Simulation summary

| Formula | Symmetry | expt. | Method | V/N [Å^3/atom] |
|---|---|---|---|---|
| tetragonal Fe1 O4 Sb2 | P42/mbc | volume 15.60 Å³/atom (diffraction) | r²SCAN+U | 16.0 |